Formula & Space group & measured & Theory & Remark & Result \\
\hline
Sr2MgBiSb & Cmc21 & - & r2SCAN+rVV10 & - & elastic modulus c44 17.3 GPa; elastic modulus c55 28.7 GPa; elastic modulus c66 31.6 GPa \\
Y2Sc4C3S3 & C2/c & - & DFT (r2SCAN) & - & average volume of yttrium atoms by Bader partitioning 13.6 Å3; average volume of scandium atoms by Bader partitioning 10.1 Å3; average volume of carbon atoms by Bader partitioning 19.2 Å3; average volume of sulfur atoms by Bader partitioning 24.9 Å3 \\
Cu5(NH3)4(CN)6 & P21/c & - & r2SCAN+rVV10 & - & shear modulus 7.6 GPa; Young's modulus E 21.1 GPa; Poisson's ratio 0.39; mass density 2.62 g/cc; bulk modulus 22.1 GPa; A^U 9.2 \\
LaTcNiSi2 & I-4m2 & - & DFT (r2SCAN) & - & unscreened free-electron (Drude) plasma energy 3.74 eV; smallest principal Drude plasma energy ħω_p 3.16 eV; lowest plasmon energy ħω_pl 15.56 eV; negative of the ratio of the real to the imaginary part of the permittivity at 633 nm 0.15; solar absorptance of an opaque sample 49 %; light transmittance τv of a 10 nm layer 33 % \\
SrCa2Ga2Si2 & Immm & - & DFT (r2SCAN) & - & shear modulus 42.6 GPa; Young's modulus E 101 GPa; Poisson's ratio 0.19; mass density 3.51 g/cc; bulk modulus 53.2 GPa; A^U 0.14 \\
RbLiCrO4 & P63 & - & r2SCAN shifted to the HSE06 gap & - & static refractive index n(0) 1.82; electronic contribution to the dielectric constant 3.32; 589 nm refractive index 1.88; birefringence in the long-wavelength limit 0.000; Δn at 589 nm 0.004; Abbe no. 19 \\
AgBrF5 & P-1 & - & r2SCAN+rVV10 & - & average volume per atom 15.3 A^3/atom \\
Na2NiRhF8 & Cmmm & - & r2SCAN+U & - & Ni–F nearest-neighbor distance 1.89 Å; Rh–F nearest-neighbor distance 1.89 Å; Na–F nearest-neighbor distance 2.17 Å \\
LaHfPd2 & R-3m & - & DFT (r2SCAN) & - & EFG Vzz (La) -6.85 ×10²¹ V/m²; EFG asymmetry (La) 0.00; absolute value of eQV_zz/h at the lanthanum nucleus 34.1 MHz; highest ν_NQR(La) 7.31 MHz; EFG Vzz (Hf) 42.9 ×10²¹ V/m²; EFG asymmetry (Hf) 0.00 \\
CaLa2GeO6 & R-3 & - & DFT (r2SCAN) & - & shear modulus 55.7 GPa; Young's modulus E 148 GPa; Poisson's ratio 0.33; mass density 6.16 g/cc; bulk modulus 142 GPa; A^U 1.6 \\
C18H20N4 & P-1 & - & r2SCAN+rVV10 & - & electron DOS mass mde 3.4 m0; effective density of states in the conduction band at 300 K 1.5e+20 per cm³; gap to the next-higher conduction band 0.06 eV; effective mass of holes 5.0 m0; density-of-states mass md* for holes 11 m0; effective valence band density of states (300 K) 9.1e+20 per cm³ \\
Ag2PbZrCl8 & P-1 & - & r2SCAN+rVV10 & - & mean atoms-in-molecules (AIM) charge on Ag 0.61 e; mean atoms-in-molecules (AIM) charge on Pb 1.36 e; mean atoms-in-molecules (AIM) charge on Zr 2.44 e; mean atoms-in-molecules (AIM) charge on Cl -0.63 e \\
BaAg4F12 & Im-3m & - & DFT (r2SCAN) & - & average volume of silver atoms by Bader partitioning 13.6 Å3; average volume of barium atoms by Bader partitioning 22.0 Å3; average volume of fluorine atoms by Bader partitioning 14.9 Å3 \\
Rb2SrGeBr6 & P21/c & - & r2SCAN+rVV10 & - & absolute value of eQV_zz/h at the strontium nucleus 5.65 MHz; highest ν_NQR(Sr) 0.929 MHz; EFG Vzz (Ge) 0.66 ×10²¹ V/m²; EFG asymmetry (Ge) 0.17; absolute value of eQV_zz/h at the germanium nucleus 3.11 MHz; highest ν_NQR(Ge) 0.517 MHz \\
La3Ta2N5S2 & I4/mmm & - & DFT (r2SCAN) & - & mass density 7.77 g/cc \\
C42H22N8O2 & C2 & - & r2SCAN+rVV10 & - & H–O nearest-neighbor distance 0.98 Å; C–H nearest-neighbor distance 1.08 Å; C–N nearest-neighbor distance 1.15 Å; C–O nearest-neighbor distance 1.35 Å; NN C–C separation 1.37 Å \\
LaAcCu2Ge2 & P-3m1 & - & DFT (r2SCAN) & - & Cu–Ge nearest-neighbor distance 2.51 Å; La–Cu nearest-neighbor distance 3.22 Å; Ac–Ge nearest-neighbor distance 3.33 Å \\
RhSi4P4 & P1 & - & DFT (r2SCAN) & metallic, and in good metals electrons carry most of the heat & K/G 2.35; longitudinal elastic wave velocity (vl) 6.81 km s⁻¹; transverse wave speed cT 3.55 km s⁻¹; average speed of sound 3.97 km s⁻¹; Debye characteristic temperature 460 K; theoretical minimum κL 1.2 W/(m K) \\
SrScAu2Ga2 & P-3m1 & - & DFT (r2SCAN) & - & electronic density of states at the Fermi level N(EF) 0.43 per eV per atom \\
Hf4Co3Ir & R-3m & - & DFT (r2SCAN) & - & bulk modulus K 169 GPa \\
TiAu4In & Pmmm & - & DFT (r2SCAN) & - & heat of formation -0.28 eV/atom \\
Ba2SrPd9 & R-3m & - & DFT (r2SCAN) & - & heat of formation -0.51 eV/atom \\
In3GaSb4 & P-43m & - & hybrid DFT (HSE06) & - & computed lowest direct bandgap 0.40 eV; computed band gap including spin-orbit coupling 0.15 eV; computed lowest direct bandgap including spin-orbit interaction 0.15 eV \\
Mg3SnTe4 & I-42m & - & r2SCAN+rVV10 & - & Mg–Te nearest-neighbor distance 2.78 Å; Sn–Te nearest-neighbor distance 3.08 Å \\
Au2InAl & P21/m & - & DFT (r2SCAN) & - & interband imaginary permittivity ε″ at 0.5 eV 109; interband imaginary permittivity ε″ at 0.75 eV 75; interband imaginary permittivity ε″ at 1 eV 51; interband imaginary permittivity ε″ at 1.25 eV 34; interband imaginary permittivity ε″ at 1.5 eV 27; interband imaginary permittivity ε″ at 2 eV 20 \\
Ba8SbP3I4 & R-3m & - & r2SCAN+rVV10 & - & computed band gap including spin-orbit coupling 1.17 eV \\
bridgmanite (MgSiO3) & - & longitudinal speed of sound = 11.1 km/s (perovskite, 298 K), transverse speed of sound = 6.58 km/s (perovskite, 298 K), mean speed of sound = 7.272 km/s (300 K, Debye average from Brillouin data of Yeganeh-Haeri), Debye temperature = 1090 K (perovskite, from elastic constants, low-temperature value, sound velocities) & DFT (r2SCAN) & - & K/G 1.45; longitudinal elastic wave velocity (vl) 11.0 km s⁻¹; transverse wave speed cT 6.57 km s⁻¹; average speed of sound 7.27 km s⁻¹; Debye characteristic temperature 1077 K; theoretical minimum κL 3.3 W/(m K) \\
SrAg2ZrF8 & Pmmm & - & r2SCAN+SOC & - & SOC-induced valence-band spin splitting 0.00 meV; valence-band spin-splitting constant 0.00 eV Å; conduction-band spin splitting 0.00 meV; k-linear conduction-band spin-splitting coefficient 0.00 eV Å \\
Co & P6/mmm & Co (P63/mmc): plasma energy = 3.97 eV (Drude fit by eye to infrared optical constants) & DFT (r2SCAN) & - & unscreened free-electron (Drude) plasma energy 6.69 eV; smallest principal Drude plasma energy ħω_p 6.53 eV; lowest plasmon energy ħω_pl 14.52 eV; negative of the ratio of the real to the imaginary part of the permittivity at 633 nm 0.55; solar absorptance of an opaque sample 30 %; light transmittance τv of a 10 nm layer 15 % \\
NiTe & R-3m & - & r2SCAN+rVV10 & - & unscreened free-electron (Drude) plasma energy 4.90 eV; smallest principal Drude plasma energy ħω_p 3.98 eV; lowest plasmon energy ħω_pl 3.36 eV; energy width of the transparent range above the plasmon 0.00 eV; negative of the ratio of the real to the imaginary part of the permittivity at 633 nm 0.94; solar absorptance of an opaque sample 37 % \\
MnIn2O5 & Pnma & - & r2SCAN+U & - & Mn–O nearest-neighbor distance 1.82 Å; In–O nearest-neighbor distance 2.07 Å \\
Au4Zn3Ga & I4/mmm & - & DFT (r2SCAN) & - & bulk modulus K 129 GPa \\